DFT results

1. Mg2Sb3(BF4)4F9 (P3, no. 143): r²SCAN+rVV10 ΔE_f -3.00 eV per atom
2. CoSnTa2O8 (C2/c): r²SCAN+U ΔE_f -2.60 eV per atom
3. TiSnCl6 (R-3): HSE06 theoretical band gap 1.91 eV
4. SiN2S2O8F6 (C2/m): HSE06 theoretical minimum vertical gap between the valence and conduction bands 3.55 eV
5. Be2Nb2O7 (P-1, no. 2): r2SCAN bulk modulus K 170 GPa
6. thorium ditelluride (ThTe2) (R-3m, no. 166): HSE06+D3 volume per atom 37.4 Å³/atom
7. HgNiMn2O6 (R-3): r²SCAN+U energy relative to competing phases 33 meV per atom
8. NaLi3CaC18As (P3m1, no. 156): r2SCAN mass density 2.46 g/cm3, energy relative to competing phases 9 meV per atom, cohesive energy E_c 6.32 eV per atom, N(E_F) 0.14 per eV per atom
9. zinc(II) oxide (ZnO) (F-43m, no. 216), temperature: 300, grain: 20: r2SCAN c-axis κ_lat at room temperature from first-principles Boltzmann transport (r²SCAN) 53.01 W m-1 K-1; vs experiment: ZnO (P63mc): thermal conductivity = 54 W/(m K) (single crystal, along c, 300 K)
10. ordered InGeSiAs0.25P0.75 (Cm, no. 8): a fit to the RPA's screening (on r²SCAN's bands) range-separation parameter of the model dielectric function 1.20 Å⁻¹
11. InSi2P (P21/m, no. 11): r²SCAN+rVV10 net magnetic moment μ 0.00 μ_B/atom
12. ordered Cs3CuSiTe3.5Se0.5 (Pm, no. 6): r2SCAN ΔE_f -0.84 eV per atom
13. Ti4TaN4 (I4/m), (001) surface: r2SCAN E_vac − E_F 2.93 eV
14. ThTiO4 (I41/a): r2SCAN (remark: without LO-TO splitting) highest optical phonon frequency at Γ 756 cm^-1
15. HfWRe2N6 (Amm2), (100) surface: r2SCAN surface energy γ 2.37 J/m²
16. TiOBrF (Cmcm, no. 63): r²SCAN+rVV10 bulk modulus K 46 GPa
17. zinc fluorogermanate (ZnGeF6) (R-3, no. 148): HSE06 n-type Fermi surface complexity factor N_v*K* from HSE06 1, effective mass m* of electrons along the axis of smallest mass from the HSE06 hybrid functional 0.50 mₑ, effective mass m* of electrons along the axis of largest mass from the HSE06 hybrid functional 0.57 mₑ, assured HSE06 conduction-band complexity factor 1, assured conduction-band density of states effective mass at the HSE06 level 0.53 mₑ
18. Mg3N2 (C2/m): r2SCAN volume per atom 12.4 Å³/atom
19. HgIn3C2 (Pmma, no. 51): r2SCAN charge-current spin polarization P_j (majority spin positive) 0.00 %, smallest principal plasma frequency 0.87 eV, highest Drude plasma frequency along any direction 6.49 eV, resistivity–MFP product 18.0 10⁻¹⁶ Ω m², resistivity times electron mean free path along the axis where the product is smallest 12.1 10⁻¹⁶ Ω m², product of bulk resistivity and mean free path along the least favourable axis 250.3 10⁻¹⁶ Ω m²
20. Sc2TiPt6Al3 (I4/mmm, no. 139), (101) slab: r2SCAN surface energy γ 1.42 J/m²
21. pentavanadium octasulfide (V5S8) (C2/m, no. 12): time-dependent r²SCAN position of the main maximum of −Im(1/ε) in TD-DFT 22.6 eV
22. calcium metaborate(I): HSE06 volume per atom 11.2 Å³/atom; vs experiment: volume = 10.98 Å³/atom (diffraction)
23. ordered MnGa1.5Al0.5O4 (R-3m, no. 166), element: Al: harmonic phonons (r²SCAN+U, with PBEsol+U's Born charges) 1D u_rms(Al) at 0 K (r2SCAN+U) 0.0434 Å, 1D u_rms(Al) at 298 K (r2SCAN+U) 0.064 Å
24. Na2LiMgB6C6 (Cm, no. 8): r2SCAN volume per atom 9.7 Å³/atom